Computed values

| Compound | Symmetry | System | Method | Remark | Result | lab value |
|---|---|---|---|---|---|---|
| HfSnSe4 | - | ultrathin sheet | HSEsol | doubtful: the step to a band edge, which was taken from another method's bands, may not hold here | electron affinity χ 6.27 eV | - |
| Ga2AsBi | P-4m2, No. 115 | P = 1.5 GPa | LDA (VWN) | - | calculated E_g 0.00 eV | - |
| Mg2ZnO3 | Immm | +4.5% biaxial strain in the (001) plane, other dimensions held | GGA-PBEsol | - | min. optical phonon freq. at Γ (imag. as negative) 134.3 cm-1; mean electronic dielectric constant ε_∞ 4.003; polarization-averaged long-wavelength refractive index 2.001 | - |
| Pd6Ge2Si | P-62m, No. 189 | under biaxial strain of +3.6% in the (0001) plane | LDA | - | mean density of states in a window of roughly ±0.2 eV centred on E_F 0.268 states/eV per atom | - |
| CuBiSCl2 | Cmcm, No. 63 | - | HSE | - | calculated E_g 1.66 eV | band gap 1.44 eV (polycrystal, optical transmission) |
| HfVSe4 | Pc, No. 7 | - | GGA-PBEsol | - | average distance from the Se site to the atoms in its nearest-neighbour shell 2.588 Å | - |
| RbFeZr2O6 | Amm2, No. 38 | - | r²SCAN | not the ground state | net magnetization 0.50 Bohr magnetons per atom | - |
| Na3VO4 (sodium orthovanadate) | I-42m, No. 121 | under biaxial strain of +2.4% in the (001) plane | r²SCAN | - | ΔE vs. the undeformed cell 2.528 meV/atom; avg. in-plane stress (+ = tension) 1.087 GPa | - |
| alpha-GeSe | Pnma | - | SCAN | - | calculated E_g 0.80 eV | band gap 1.0 eV (single crystal, optical absorption) |
| WMn22B6 | F-43m, No. 216 | - | GGA-PBE | - | lattice constant a 10.54 Å | - |
| TaSiC2 | P3m1, No. 156 | - | PET-MAD-S 1.6 (machine-learned potential) | - | min. optical phonon freq. at Γ (imag. as negative) 181.0 cm-1 | - |
| Mo2CuCo | P3m1, No. 156 | - | r²SCAN | - | ⟨v_F⟩ 4.442 10⁵ m/s; spin polarization near E_F 2.47 %; maximum atom-resolved spin moment 1.611 μ_B | - |
| HfVN2F2 | Pm, No. 6 | under +2.25% shear between [100] and [010] | HSE | - | net magnetization 0.17 Bohr magnetons per atom | - |
| MnZnPI | Cm, No. 8 | under biaxial strain of +1.5% in the (010) plane | GGA-PBE | - | lattice constant a 7.158 Å; unit-cell edge length b 4.171 Å; c-axis lattice parameter 7.617 Å; D_calc 4.271 g/cm3; ⟨d_NN⟩ 2.437 Å; min. P–1NN distance 2.259 Å | - |
| KNbSe2 | P6_3/mmc, No. 194 | under biaxial strain of -1% in the (0001) plane | GGA-PBE | - | min. optical phonon freq. at Γ (imag. as negative) 37.10 cm-1 | - |
| pyrite-type palladium diselenide | - | initial space group Pbca | vdW-DF-C09 | - | ΔE_f -0.26 eV/atom | - |
| In2Ga3N5 | R3m, No. 160 | under biaxial strain of +2% in the (0001) plane | SevenNet-l3i5+D3(BJ) (machine-learned potential) | - | mean atomic volume 13.6 A^3/atom | - |
| VGe2Sb | P3m1, No. 156 | P = 2 GPa | LDA | - | mean density of states in a window of roughly ±0.4 eV centred on E_F 0.698 states/eV per atom | - |
| Ge3Sn3N8 | P-6, No. 174 | - | GGA-PBE | - | incompressibility 101 GPa | - |
| Zn4S3Se | Pm, No. 6 | under uniaxial strain of +1.5% in the [001] direction, other dimensions fixed | r²SCAN | - | ⟨d_NN⟩ 2.356 Å; min. S–1NN distance 2.332 Å; maximum first-shell bond length around sulfur 2.367 Å | - |
| Sr2VSnS6 | P-3m1, No. 164 | P = 1.5 GPa | GGA-PBEsol | - | calculated E_g 0.00 eV | - |
| La2NiSiO6 | P4/mmm | - | LDA | - | mean density of states in a window of roughly ±0.2 eV centred on E_F 0.162 states/eV per atom; spin polarization near E_F -57.01 % | - |
| CoNiGeSi | P4mm | on the lattice of PtNiGeSi | GGA-PBEsol | - | mean density of states in a window of roughly ±0.2 eV centred on E_F 0.594 states/eV per atom; ⟨v_F⟩ 2.823 10⁵ m/s; maximum atom-resolved spin moment 0.278 μ_B | - |
| Ge7Si | R3, No. 146 | - | PET-MAD-S 1.6 (machine-learned potential) | - | mean atomic volume 20.8 A^3/atom | - |
| Be3HgO4 | Amm2, No. 38 | - | GGA-PBE | - | mean atomic volume 10.1 A^3/atom | - |
| stannite CZTS | - | - | LDA | - | ΔE_f -0.57 eV/atom | Cu2ZnSnS4 (I-4): formation enthalpy -467.6 kJ/mol |
| CuSbBr4 | - | sheet | AM05 | - | electron affinity χ 4.17 eV | - |
| LaScAl2O6 | I-42m, No. 121 | - | GGA-PBE | doubtful: it includes the strain energy of another functional's geometry | ΔE_f -3.13 eV/atom | - |
| YSc | P-6m2, No. 187 | - | WC | - | mean density of states in a window of roughly ±0.2 eV centred on E_F 1.877 states/eV per atom; ⟨v_F⟩ 2.651 10⁵ m/s | - |
| Au3Cu3Sn5Bi | P3m1, No. 156 | under biaxial strain of +1.6% in the (0001) plane | r²SCAN | - | mean density of states in a window of roughly ±0.4 eV centred on E_F 0.356 states/eV per atom; ΔE vs. the undeformed cell 4.737 meV/atom; avg. in-plane stress (+ = tension) 2.370 GPa | - |
| PtNiSi2 | Pmc2_1, No. 26 | uniaxial [010] strain of -2% | r2SCAN+rVV10 | doubtful: it includes the strain energy of another functional's geometry | ΔE vs. the undeformed cell 0.315 meV/atom | - |
| α-bismuth selenide | - | - | HSE | - | calculated E_g 0.56 eV | band gap 0.3 eV (rhombohedral, single crystal) |